Computed values

Crystal, Symmetry, Case, Theory, Remark, Result, experimental value
hexagonal Fe2Pd intermetallic, P-6m2, -, SevenNet-l3i5 (machine-learned potential), -, formation energy from the elements 0.0 eV/atom, -
SrCa2F6, P-3m1, -1.2% biaxial strain in the (0001) plane, PBE, -, strain energy 1.619 meV per atom; average in-plane stress (tensile positive) -1.369 GPa, -
orthorhombic SiO2, Pna21, uniaxially strained by +1.2% along [010], AM05, -, calculated band gap 6.1 eV, "unstrained SiO2 (quartz, P3121): band gap = 9.0 eV (approximate)"
Cd2HgBr3I3, I-4m2, at 1 GPa, PBE+D3(BJ), -, volume 32 Å^3/atom, -
Ag, -, -, PBEsol, -, second-order elastic constant C44 53.89 GPa; Poisson's ratio (Voigt–Reuss–Hill average) 0.364; polycrystalline longitudinal sound velocity 3.932 km s⁻¹; polycrystalline transverse sound velocity 1.816 km s⁻¹; θD^el 238.3 K, "C44 = 46.12 GPa (fcc, single crystal, 300 K), Poisson's ratio = 0.37 (fcc), longitudinal speed of sound = 3.65 km/s (isotropic), transverse speed of sound = 1.61 km/s (polycrystal, 295 K), Debye temperature = 220 K (approximate value)"
GeTe, -, 2D sheet, HSE06, -, ionisation energy 4.4 eV, -
monoclinic RhBi2, -, -1.5% (001) biaxial strain, PBEsol, -, DOS within ~0.4 eV of EF 0.353 states/eV per atom; strain energy 6.393 meV per atom; average in-plane stress (tensile positive) -2.823 GPa, -
trigonal InGaPAs, P3m1, +1% (0001) biaxial strain, r2SCAN+D3(BJ), -, calculated minimum vertical band gap 0.500 eV, -
rhombohedral NaAsSe2, R-3m, -, HSE03, -, calculated minimum vertical band gap 1.694 eV, "NaAsSe2 (Pc): optical gap = 1.87 eV (roughly, from a Tauc plot that assumes a direct gap, at room temperature, by diffuse reflectance, on a powder)"
hexagonal CuInPCl, P-6m2, -, PBE, -, DOS within ~0.2 eV of EF 0.569 states/eV per atom; avg. Fermi velocity vF 4.388 10⁵ m/s, -
rhombohedral ordered Mg0.5Zn0.5Se, R3m, -, LDA, -, average electron effective mass 0.12 mₑ, -
orthorhombic NaAs (sodium arsenide), P212121, under an applied pressure of 1 GPa, PBEsol, -, harmonic average of the effective mass of holes over crystal directions 0.577 mₑ, -
rhombohedral SrAl2SnO6 (strontium aluminum tin oxide), R32, -, PBE, doubtful, harmonic average of the effective mass of holes over crystal directions 2.264 mₑ, -
rhombohedral ordered Sn0.125Ge0.625Si0.25, R3m, under an applied pressure of 3 GPa, PBE, doubtful: the gap is so narrow that the bands may be crossed or inverted, calculated band gap 0.0 eV, -
trigonal CoNiSi (cobalt nickel silicide), P3m1, same cell size and shape as PtNiSi, PBE, -, calculated band gap 0.0 eV, -
cubic BaSrHfGeO6, F-43m, -, MACE-MPA-0 (machine-learned potential), -, bulk modulus 159 GPa, -
BaNi2P2, I4/mmm, -2% biaxial strain in the (001) plane, PBE, -, DOS within ~0.2 eV of EF 0.760 states/eV per atom; strain energy 5.333 meV per atom; average in-plane stress (tensile positive) -1.929 GPa, -
zinc-blende ZnSe, F-43m, -, PBE, -, calculated minimum vertical band gap 1.174 eV, "band gap = 2.67 eV (300 K, direct)"
trigonal Si6CGe5, P3m1, "biaxially strained by +3% in the (0001) plane, cell otherwise fixed", GFN1-xTB (tight binding), -, DOS within ~0.4 eV of EF 0.100 states/eV per atom; strain energy 24.74 meV per atom; average in-plane stress (tensile positive) 5.721 GPa, -
orthorhombic La11Ni4In9 intermetallic, Cmmm, strained +1.12% in shear between [001] and [010], PBEsol, -, DOS within ~0.4 eV of EF 0.737 states/eV per atom; strain energy 0.395 meV per atom; shear component of the stress tensor 0.432 GPa, -
SiGe, R-3m, -1.5% biaxial strain in the (11-20) plane, GFN1-xTB (tight binding), -, strain energy 4.932 meV per atom; average in-plane stress (tensile positive) -2.283 GPa, -
TiO2-II, Pbcn, "biaxially strained by +3% in the (010) plane, cell otherwise fixed", PET-MAD-S 1.6 (machine-learned potential), -, strain energy 28.25 meV per atom; average in-plane stress (tensile positive) 14.10 GPa, -
cubic KI (potassium iodide), Fm-3m, uniaxially strained by -0.5% along [110], PBEsol, -, frequency of the lowest Γ-point optical mode (negative values denote imaginary frequencies) 98.84 cm^-1; mean high-frequency relative permittivity 2.951; long-wavelength index of refraction (isotropic average) 1.718, "unstrained KI (rock salt, Fm-3m): electronic permittivity = 2.68; unstrained KI (rocksalt, Fm-3m): refractive index = 1.68 (single crystal)"
cubic IrSi2 (iridium silicide), Fm-3m, uniaxially strained by +2.4% along [001], AM05, -, calculated band gap 0.0 eV, -